Computed values

* Sr3Si2 (P43212): r2SCAN B$_{0}$ 39 GPa
* Pd$_{3}$Te$_{8}$ (R-3, No. 148), (10-11) slab, slab: large: RPBE ΔE$_{ads}$(COOH) at the RPBE level 0.21 eV
* La$_{3}$InO$_{6}$ (Cmc2$_{1}$, No. 36): r2SCAN total (electronic + ionic) dielectric constant 17.7
* CaAl12O19 (P63/mmc), (0001) surface: r2SCAN (remark: may be polar) E$_{surf}$ 1.83 J m-2
* α-YC$_{2}$, (110) slab: PBEsol WF 2.67 eV
* Mg$_{2}$CdTe$_{3}$ (P3m1, No. 156): G0W0 with spin-orbit coupling theoretical band gap E$_{g}$ 2.61 eV
* LaRhSi$_{3}$ (I4mm, No. 107): r2SCAN atomic volume 18.0 Å^3/atom
* Sr$_{3}$Ni$_{4}$Ge$_{4}$ (Immm, No. 71): r2SCAN theoretical density 6.02 g/cc, energy above the lowest-energy combination of other phases 58 meV/atom, E$_{coh}$ 4.07 eV per atom, density of states at the Fermi energy 0.55 per eV per atom
* Sr$_{4}$Bi$_{3}$ (I-43d, No. 220): PBEsol atomic volume 36.1 Å^3/atom [observed: volume = 36.81 Å³/atom (diffraction)]
* Mg$_{2}$FeIr$_{5}$B$_{2}$ (P4/mbm, No. 127): r2SCAN modulus of rigidity (G) 122 GPa, tensile modulus 313 GPa
* GeS (Cmcm, No. 63): optB86b-vdW formation energy per atom -0.24 eV per atom [observed: GeS (Pnma): formation enthalpy = -0.369 eV/atom (298 K)]
* InAl4Sb5 (Imm2), (100) surface: the study of adsorption in HSE06 (starting from r2SCAN+rVV10's structures) hydrogen adsorption energy calculated with the HSE06 hybrid functional 0.54 eV